First-principles data

| Compound | Space group | Case | Method | Remark | Result | expt. |
|---|---|---|---|---|---|---|
| Cs2PbGeO4 | C2 | - | DFT (r2SCAN) | - | formation energy -1.64 eV per atom | - |
| Mg3InGaO6 | R3m | - | DFT-PBE | doubtful | hole mass (harmonic mean over directions) 2.295 m_e | - |
| TiGeO4 | Cmmm | (100) plane strained biaxially by +2% | PBE+U | - | volume 10.8 Å³ per atom | - |
| In2AlN2As | Pm | +0.8% biaxial strain in the (010) plane | DFT-PBEsol | - | density of states within about 0.4 eV of the Fermi level 0.136 states/eV per atom; energy relative to the unstrained cell 1.293 meV/atom; mean in-plane stress, positive in tension 1.301 GPa | - |
| Ga4TeSeS2 | P3m1 | - | PBE+D3(BJ) | - | hole mass (harmonic mean over directions) 0.260 m_e; shear modulus (Hill average) 20.02 GPa; Young's modulus (Hill average) 49.48 GPa; elastic constant C11 92.68 GPa; elastic constant C12 24.12 GPa | - |
| CeSn3 | Pm-3m | - | DFT (r2SCAN) | - | volume 25.8 Å³ per atom | volume 26.14 Å³/atom (diffraction) |
| TaPtAs2I2 | Pm | - | MS2 | doubtful: it includes the strain energy of another functional's geometry | formation energy -0.15 eV per atom | - |
| FePt2Ni | Pmmm | - | optB88-vdW | - | volume 13.7 Å³ per atom | - |
| ordered Ta0.5Nb0.5Si | R-3m | at a pressure of 12 GPa | DFT (r2SCAN) | - | density of states within about 0.2 eV of the Fermi level 0.552 states/eV per atom; mean Fermi velocity 5.509 10⁵ m/s | - |
| PtPd3Ni2Si3 | Amm2 | - | MS2 | - | density of states within about 0.2 eV of the Fermi level 0.207 states/eV per atom | - |
| ScNbSi4 | I4/mmm | - | PET-OMat-S (machine-learned potential) | - | lowest optical phonon at the zone centre (negative if imaginary) 82.54 cm⁻¹ | - |
| CdZnSSe | P3m1 | -1.6% axial strain in the [0001] direction | DFT (r2SCAN) | - | energy relative to the unstrained cell 1.890 meV/atom; uniaxial stress, positive in tension -1.499 GPa | - |